DFT results

r2SCAN run on lithium hexafluorohafnate (space group P-31m), (10-10) facet, d_slab = 8.6 Å (remark: doubtful: it includes the strain energy of another functional's geometry) finished: surface energy γ = 0.37 J/m2
PBE run on PbSn2Si5 (space group Cm) finished: a-axis length = 8.306 Å, b lattice parameter = 8.425 Å, cell length c = 6.013 Å
PBEsol run on NiCoSi2 (space group Pmc21), (010) facet, d_slab = 11.5 Å finished: mean nearest-neighbour distance = 2.235 Å, vertical distance between the film's topmost and bottommost nuclei = 10.54 Å, minimum interatomic distance = 2.191 Å
PBE run on wurtzite aluminium nitride (space group P63mc), (11-20) facet, d_slab = 6.3 Å finished: surface energy γ = 2.19 J/m2
PET-MAD-S 1.6 (machine-learned potential) run on Sc3AlInN5 (space group Cm) finished: bulk modulus = 203 GPa
r2SCAN+rVV10 run on rock-salt thorium nitride (space group Fm-3m), (001) facet, d_slab = 10.2 Å (remark: doubtful: it includes the strain energy of another functional's geometry) finished: surface energy γ = 1.45 J/m2
B3LYP run on Be4CdS3Se2 (space group R3m), neutral selenium-on-sulfur antisite (site 1 of 3), supercell of 40 atoms finished: calculated largest gap near EF = 3.627 eV, calculated gap between the highest occupied and lowest unoccupied levels = 3.627 eV
PBEsol run on L12 Pt3In (space group Pm-3m), Cd substituting for In, 1 in 8 finished: substitutional energy = 0.87 eV
PBEsol run on AlVC2 (space group P63mc), (10-10) surface, 8.6 Å film finished: CBM depth below vacuum = 5.12 eV
Stillinger-Weber (force field) run on zinc-blende mercuric sulfide, (110) facet, d_slab = 12.5 Å finished: surface energy γ = 0.66 J/m2
LDA run on Al3BP4 (space group P-43m) finished: optical birefringence (extraordinary minus ordinary) = 0.000
LDA run on LiAlO2 (space group P41212), (001) surface, 7.8 Å film finished: VBM depth below vacuum = 6.63 eV
LAK run on TlScSe2 (space group R-3m), (11-20) facet, d_slab = 3.9 Å finished: calculated minimum direct energy gap = 2.433 eV
SevenNet-0 (machine-learned potential) run on NiAgIn4 (space group I422) finished: lowest optical-branch frequency at the BZ center (negative for an imaginary mode) = 29.23 1/cm
PBE run on CuCaP (space group P63/mmc) finished: a-axis length = 4.049 Å, cell length c = 7.934 Å [observed: a = 4.06, c = 7.811 Å (powder XRD)]
PBEsol+D3 run on Se2S7 (space group P1) (remark: doubtful: it includes the strain energy of another functional's geometry) finished: mixing enthalpy (reference states: Se and S, both in space group P3121) = 29.60 meV/atom